- TaSbO5 (I4mm): HSE06@PBE calculated bandgap 3.92 eV
- rhombohedral Al2 B2 Ga1 N5 (R3m, #160): r2SCAN direction-averaged hole mass mh (harmonic mean) 0.677 m_e
- tetragonal Al2 O6 Pb1 Sn1 (P4/mmm, #123): SevenNet-l3i5 (machine-learned potential) V/N 14.0 Å3/atom
- Mg2Hg3S4Se (R3m): optB86b-vdW V/N 25.5 Å3/atom
- hexagonal Au1 In1 Te2 (P-6m2, #187): PBE+D4 density of states N(E) averaged over approximately EF ± 0.4 eV 0.506 states/eV per atom
- MgZnGe2O6 (R3): MACE-MPA-0 (machine-learned potential) bulk modulus B 159 GPa
- Li2PdH4 (I4/mmm), +3% biaxial strain in the (001) plane, other dimensions held: PBE strain energy 3.944 meV per atom, mean biaxial stress (tension positive) 2.404 GPa
- YInGa2O6 (P-3m1): LDA calculated minimum vertical band gap 2.178 eV
- monoclinic S8 Sn1 Ti2 Zr1 (C2/m, #12), -1.5% uniaxial strain along [100]: GFN1-xTB (tight binding) (remark: doubtful: it relaxed to a cell whose proportions differ from the given one's by over 8%) strain energy 0.846 meV per atom, tension-positive uniaxial stress -0.626 GPa
- iridium (Ir), at 5 GPa: r2SCAN density of states N(E) averaged over approximately EF ± 0.2 eV 0.874 states/eV per atom, average electron speed at the Fermi level 8.181 10⁵ m/s, m.p. 2624 K; vs measured: Ir (Fm-3m) at ambient pressure: melting point 2716 K (secondary reference point)
- tetragonal Ba1 Ca1 Hf1 O6 Zr1 (I-4, #82), +1% biaxial strain in the (100) plane: PBE0@PBE calculated minimum vertical band gap 6.324 eV
- monoclinic Al4 N6 Sc1 Y1 (Cm, #8), -0.75% biaxial strain in the (001) plane: PET-MAD-S 1.6 (machine-learned potential) V/N 10.0 Å3/atom
- tetragonal Ag1 Bi1 O2 (P4mm, #99), at 1.5 GPa: r2SCAN V/N 15.0 Å3/atom
- orthorhombic Si6 Ta2 Ti1 (C222, #21): PET-OMat-S (machine-learned potential) V/N 14.5 Å3/atom
- rhombohedral Ag4 Ga1 La2 Pb1 (R-3m, #166), +3.6% shear strain between [1-100] and [0001]: PET-OMat-S (machine-learned potential) strain energy 0.275 meV per atom, shear component of the stress tensor 0.169 GPa
- cubic C1 Hf4 N3 (Pm-3m, #221): PBEsol density of states N(E) averaged over approximately EF ± 0.2 eV 0.269 states/eV per atom
- cubic dititanium carbide, +1.6% biaxial strain in the (110) plane: LDA density of states N(E) averaged over approximately EF ± 0.4 eV 0.537 states/eV per atom
- molybdenum ditelluride (MoTe₂), freestanding sheet: LDA calculated minimum vertical band gap 1.166 eV
- orthorhombic Nb1 O8 Ti3 (Cmmm, #65): r2SCAN (remark: doubtful: it includes the strain energy of another functional's geometry) ΔEf -3.16 eV atom⁻¹
- orthorhombic Fe1 Ni1 Pd1 Pt1 (Pmmm, #47), -2.4% biaxial strain in the (010) plane: WC calculated bandgap 0.00 eV
- tin(IV) selenide (SnSe₂), freestanding sheet: LDA valence band maximum below the vacuum level 6.11 eV
- monoclinic Ni1 Ru2 (C2/m, #12): PBE (remark: doubtful: it includes the strain energy of another functional's geometry) ΔEf 0.11 eV atom⁻¹
- orthorhombic Al1 N3 W2 (Immm, #71): SCAN density of states N(E) averaged over approximately EF ± 0.2 eV 0.248 states/eV per atom
- Pb2SeTe (R-3m): LDA V/N 29.5 Å3/atom